DFT results

CrW3C2N2 in Fmm2 / SevenNet-0 (machine-learned potential) / modulus of rigidity (Hill average) 78.22 GPa / Hill-averaged Young's modulus 216.7 GPa / Poisson's ratio (Voigt–Reuss–Hill average) 0.385 / polycrystalline longitudinal sound velocity 5.572 km/s / transverse sound velocity vt of the polycrystalline aggregate 2.409 km/s / Debye characteristic temperature from elastic data 374.9 K
Nb6CN2 in P-31c / MACE-MPA-0 (machine-learned potential) / modulus of rigidity (Hill average) 92.44 GPa / Hill-averaged Young's modulus 247.1 GPa / highest Γ-point phonon frequency of the simulation cell 571.8 cm^-1 / E − E(P312 ordering) 0.127 meV/atom
Mg3CdZn4Te8 in Pm, no. 6 / MACE-MPA-0 (machine-learned potential) / modulus of rigidity (Hill average) 15.99 GPa / Hill-averaged Young's modulus 42.27 GPa / Poisson's ratio (Voigt–Reuss–Hill average) 0.322 / polycrystalline longitudinal sound velocity 3.607 km/s / transverse sound velocity vt of the polycrystalline aggregate 1.848 km/s / Debye characteristic temperature from elastic data 193.1 K
CuAu-ordered In0.5Ga0.5P in P-4m2, no. 115 / r2SCAN / modulus of rigidity (Hill average) 43.49 GPa / Hill-averaged Young's modulus 109.7 GPa / single-crystal elastic constant C11 142.3 GPa / single-crystal elastic constant C12 29.08 GPa / single-crystal elastic constant C13 57.06 GPa
CSi7 in Pmm2 / SevenNet-l3i5 (machine-learned potential) / modulus of rigidity (Hill average) 47.08 GPa / Hill-averaged Young's modulus 121.0 GPa / Poisson's ratio (Voigt–Reuss–Hill average) 0.285 / calculated Vickers hardness (empirical relation) 7.109 GPa / polycrystalline longitudinal sound velocity 8.003 km/s / transverse sound velocity vt of the polycrystalline aggregate 4.387 km/s
ordered Sn0.5Si0.5O2 in P21, no. 4 / SevenNet-0 (machine-learned potential) / modulus of rigidity (Hill average) 15.33 GPa / Hill-averaged Young's modulus 36.52 GPa / Poisson's ratio (Voigt–Reuss–Hill average) 0.191 / polycrystalline longitudinal sound velocity 3.549 km/s / transverse sound velocity vt of the polycrystalline aggregate 2.194 km/s / Debye characteristic temperature from elastic data 273.3 K
Ba4BiAs in Cmcm, no. 63 / PET-OMAD-S (machine-learned potential) / modulus of rigidity (Hill average) 13.26 GPa / Hill-averaged Young's modulus 33.71 GPa
Co6SnGeC2 in P4/mmm, no. 123 / PET-OMat-S (machine-learned potential) / modulus of rigidity (Hill average) 49.83 GPa / Hill-averaged Young's modulus 138.4 GPa / single-crystal elastic constant C11 323.9 GPa / single-crystal elastic constant C12 152.5 GPa / single-crystal elastic constant C13 148.5 GPa / single-crystal elastic constant C33 322.2 GPa
α-cristobalite SiO2 / MACE-MPA-0 (machine-learned potential) / modulus of rigidity (Hill average) 40.31 GPa / Hill-averaged Young's modulus 68.19 GPa / single-crystal elastic constant C11 55.34 GPa / single-crystal elastic constant C12 7.17 GPa / single-crystal elastic constant C13 -4.15 GPa / single-crystal elastic constant C33 49.54 GPa; vs lab value: shear modulus 39.1 GPa (single crystal, Brillouin scattering), Young's modulus 65.2 GPa (single crystal, Brillouin scattering), C11 59.4 GPa (single crystal, Brillouin scattering), C12 3.8 GPa (Brillouin scattering), C13 -4.4 GPa (Brillouin scattering), C33 42.4 GPa (Brillouin scattering)
TiSi4C5 in R3m, no. 160 / PET-MAD-S 1.6 (machine-learned potential) / modulus of rigidity (Hill average) 135.8 GPa / Hill-averaged Young's modulus 331.5 GPa / single-crystal elastic constant C11 424.3 GPa / single-crystal elastic constant C12 105.6 GPa / single-crystal elastic constant C13 62.97 GPa / single-crystal elastic constant C33 463.7 GPa
In2AlAs3 in I-4m2, no. 119 / LDA / modulus of rigidity (Hill average) 32.09 GPa / Hill-averaged Young's modulus 82.56 GPa / single-crystal elastic constant C11 114.6 GPa / single-crystal elastic constant C12 29.15 GPa / single-crystal elastic constant C13 50.38 GPa
Hg3SeTe2 in P3m1, no. 156 / PET-OMAD-S (machine-learned potential) / modulus of rigidity (Hill average) 11.81 GPa / Hill-averaged Young's modulus 32.44 GPa / single-crystal elastic constant C11 62.78 GPa / single-crystal elastic constant C12 33.81 GPa / single-crystal elastic constant C13 30.40 GPa / single-crystal elastic constant C33 69.97 GPa